Computed values

Pd2B (Pnnm, no. 58) / r2SCAN / Wulff shape elongation 1.12 / flatness of the equilibrium crystal habit 1.03 / proportion of the equilibrium particle surface occupied by the dominant facet type 25 % / area-averaged γ of the equilibrium crystal shape (ECS) 1.627 J/m^2 / energy of formation for a particle 5 nanometres in size -0.114 eV per atom / sphericity (Wulff construction) 0.95
Ta2Cr2C3 (C2/m) / r2SCAN / B_0 221 GPa
Zr3Si2 (P4/mbm, no. 127), dilute Al solute / r2SCAN / solution energy of Al -0.59 eV / solution energy of Al at the solubility limit 0.18 eV / ΔV per Al atom 4.2 Å³
silver hexafluoroarsenate (Fm-3m, no. 225) / G₀W₀@r2SCAN / calculated E_g^G₀W₀ 5.83 eV
WCo7 (P-6m2), interstitial Co / r2SCAN (remark: with one W atom pushed out of its site) / volume change on inserting one Co atom 26.5 Å³
ZrCu2Zn9 (I41/amd, no. 141) / r2SCAN / net magnetic moment μ 0.00 μB per atom
Mn3Co4Al (Im-3m) / r2SCAN / B_0 202 GPa
TiNb2 (C2/m, no. 12), pH: 7 / a Pourbaix diagram (r2SCAN, with tabulated energies of ions and oxides) / thermodynamic driving force for aqueous decomposition at pH 7 and a potential of 1.23 V 9.23 eV per atom / atomic fraction lost to dissolution or gas evolution at pH 7 and 1.23 V (excluding O and H) 0.00 % / Pilling–Bedworth ratio for the O-containing solids formed at pH 7 and 1.23 V 2.2
Sr2PtGa (R3m, no. 160) / optB86b-vdW / ΔE_f -0.67 eV per atom
Mn8CoNi9Al18 (C2/m, no. 12), (010) slab / r2SCAN / surface formation energy 1.74 J/m^2
Fe2CoAl8 (C2/m), (40-1) surface / the study of a molecule's splitting in DFT (r2SCAN, on a path from the gas that only a learned potential relaxed) (remark: on the first side of (40−1)) / energy barrier for dissociating gaseous H2 on the surface (r²SCAN) 0 eV
LaGa2 (P6/mmm) / PBEsol / ΔE_f -0.72 eV per atom [measured: formation enthalpy = -207 kJ/mol (298.15 K, liquid gallium solution calorimetry)]
CaHf7O15 (P1, no. 1) / a hybrid's calculation of manganese's light (HSE06 ΔSCF on r2SCAN+U's structure, scaled to measurement) / emission energy E_em of Mn²⁺ 2.122 eV
Ca3Mn2O7 (Cmc21, no. 36) / r2SCAN / largest site-resolved magnetic moment 2.40 μ_B / spontaneous magnetization 0.00 T / energy of the lowest non-ferromagnetic order relative to the ferromagnetic state -42 meV per magnetic atom
Hf2TiN3 (I4/mmm, no. 139) / r2SCAN / net magnetic moment μ 0.00 μB per atom
DyPdCu4 (F-43m, no. 216), (110) slab / r2SCAN / work function φ 3.95 eV
KSbO3 (R-3) / r2SCAN+rVV10 / net magnetic moment μ 0.00 μB per atom
Mg40Zn7SnN32 (Imm2), (010) surface / r2SCAN / VBM depth below vacuum 3.37 eV
CaSiH (R-3m, no. 166) / r2SCAN / shear elastic modulus 45 GPa / tensile modulus 107 GPa
NaSn2 (C2/m, no. 12) / r2SCAN / D_calc 4.88 g/cc / formation energy with respect to competing phases 11 meV atom⁻¹ / atomization energy per atom 2.70 eV per atom
Zr2Ni3 (Cmcm, no. 63) / r2SCAN / shear elastic modulus 38 GPa / tensile modulus 105 GPa
Rb3PdNb4(PO4)8 (P1, no. 1) / PBEsol / D_calc 3.24 g/cc / formation energy with respect to competing phases 38 meV atom⁻¹
BeCdSn2P4 (I-4), (110) surface / r2SCAN+rVV10 / electron affinity (semilocal DFT) 4.20 eV / ionisation energy I at the semilocal level 5.37 eV
Ca4Ta6O19 (I23, no. 197), temperature: 300 / PET-OMAD, anharmonic (SCPH), on a structure that the potential relaxed and DFT didn't / σ^A (300 K, SCPH, MLIP, no zero-point motion) 0.25
RhSbSe (P213) / derived from a search for surface states (r2SCAN) / bulk bandgap retention at the surface with a semilocal functional 41 %
Ca3V5O12 (Ia-3d) / r2SCAN (on a learned potential's structures, which DFT didn't relax again where its forces were small, with any size correction from that potential's own relaxations) / 3D O vacancy migration barrier 0.70 eV
Fe3Ir (P63/mmc) / r2SCAN / net magnetic moment μ 0.00 μB per atom
RaAg2GeS4 (I-42m, no. 121) / r2SCAN / D_calc 5.45 g/cc / formation energy with respect to competing phases -28 meV atom⁻¹ / atomization energy per atom 3.77 eV per atom
CuHg2AlTe4 (I-42m), elements: metals / r2SCAN / formation energy of the most stable exchange antisite pair 0.08 eV
La3InGe (Fmm2, no. 42) / r2SCAN / volume per atom 31.2 A^3/atom
MnCo4Ga5 (P4/mmm) / r2SCAN / volume per atom 12.1 A^3/atom
AlTi15O32 (P-4m2, no. 115) / r2SCANh / ΔE_f -3.29 eV per atom